At the rVV10 level, a 2D sheet of AlInCl6 in C2 (1 layer) shows a computed bandgap energy of 3.62 eV.

According to HSE06+D3, ZrSnS2Se2 in C2/m has a computed bandgap energy of 0.57 eV.

At the DFT-HSE06 level, the (11-20) surface plane of hexagonal nickel nitride (9.1 Å film) shows a computed bandgap energy of 0.00 eV.

According to DFT (LDA), Zr2Nb3Fe in R-3m has a computed bandgap energy of 0.00 eV.

At the sX-LDA level, Co2LiIO6 in R3 shows a computed bandgap energy of 2.74 eV.

At the HSEsol level, the (0 1 0) surface plane of Ga2InAsSb2 in Cm (6.5 Å film) shows a computed bandgap energy of 0.66 eV.

At the rev-vdW-DF2 level, a 2D sheet of AlInS2Se in Cmc21 (2 layers) shows a computed bandgap energy of 1.62 eV.

According to r²SCAN+D3(BJ)-ATM, the (100) surface of Ca2ZrO4 in Pbam (14.2 Å film) has a computed bandgap energy of 3.06 eV.

At the HISS level, a sheet of ZrSSe in P2/m (4 layers) shows a computed bandgap energy of 1.53 eV. When bulk ZrSSe (alloy, P-3m1) is measured, the band gap is 1.32 eV (optical absorption).

According to DFT-HSE06, the (1 0 0) surface plane of ScSeS in P-1 (14.9 Å film) has a computed bandgap energy of 1.60 eV.

At the HSE12s level, the (10-11) surface plane of lanthanum lutetium oxide in R-3 (9.6 Å film) shows a computed bandgap energy of 3.96 eV. Experimentally, LaLuO3 (Pnma) has an optical gap of 5.6 eV (at an unstated temperature, on a single crystal).

According to DFT-r2SCAN, the (1 1 0) surface plane of Ir5Ru4 in I4/mmm (11.4 Å film) has a computed bandgap energy of 0.00 eV.

At the r²SCAN+rVV10 level, the (11-20) surface plane of CoLiRb2Cl6 in P-3m1 (10.3 Å film) shows a computed bandgap energy of 1.29 eV.

According to DFT-HSE06, the (10-10) surface of CaSbF6 in R-3 (8.7 Å film) has a computed bandgap energy of 0.00 eV.

At the PBE0@PBE level, a sheet of 1T-HfS2 in P-3m1 (3 layers) shows a computed bandgap energy of 2.80 eV. In experiments on bulk HfS2 (P-3m1), the band gap is 2.02 eV (300 K, transmittance and thermoreflectance).

According to HSE03, the (001) surface of SrTeO4 in C2/c (4.1 Å film) has a computed bandgap energy of 2.98 eV.

According to HISS+SOC, the (100) surface of ScTaCo2Bi2 in Pmn21 (6.4 Å film) has a computed bandgap energy of 0.51 eV.

According to optB88-vdW, a slab cut parallel to the (11-20) plane of InAu4Sc2Mg (about 12 Å thick ({110} on the underlying cubic axes), with Sn for the outermost In) has a computed bandgap energy of 0.00 eV.

At the DFT-HSE06 level, the (1 0 0) surface plane of Hg3Cd2Te5 in Imm2 (9.2 Å film) shows a computed bandgap energy of 1.56 eV.

According to DFT-r2SCAN, RhCaGeSi2 in I4mm has a computed bandgap energy of 0.00 eV.

At the DFT-HSE06 level, KV2Br6 in P-31m shows a computed bandgap energy of 0.00 eV.

According to GAM, GaCo4V3 in Fmmm has a computed bandgap energy of 0.00 eV.

At the DFT-HSE06 level, Fr2PoCl4Br2 in I4/mmm shows a computed bandgap energy of 3.87 eV.

At the HISS level, the (1 1 0) surface plane of Zr2Lu2O7 in C2/m (10.9 Å film) shows a computed bandgap energy of 5.75 eV.

According to DFT (LDA), the (100) surface of Sr2In3Bi2 in C2/m (16.8 Å film) has a computed bandgap energy of 0.00 eV.

At the HISS level, the (0001) surface plane of Al2Ga2Co3 in R-3m (12.8 Å film) shows a computed bandgap energy of 0.00 eV.

According to rVV10, V3S2 in I4/mmm has a computed bandgap energy of 0.00 eV.

At the DFT-HSE06 level, RuIr2Ti4 in P-1 shows a computed bandgap energy of 0.00 eV.

According to DFT-HSE06, a slab cut parallel to the (11-20) plane of NiSrSi2 (about 10 Å thick (on the ordered crystal's own axes), with Pt for the outermost Ni) has a computed bandgap energy of 0.00 eV.

According to DFT-HSE06, the (100) surface of ScAu8Ag2 in C2/m (14.3 Å film) has a computed bandgap energy of 0.00 eV.

At the HISS level, the (100) surface of alpha-V2O5 in Pmmn (3.5 Å film) shows a computed bandgap energy of 4.80 eV. Measurements on bulk V2O5 (orthorhombic layered (Pmmn)) find an optical gap of 2.38 eV (optical reflectance).

At the DFT-HSE06 level, InAu in P63/mmc shows a computed bandgap energy of 0.00 eV. Experimentally, InAu (phase not stated) has a band gap of 0 eV (a metal, no gap).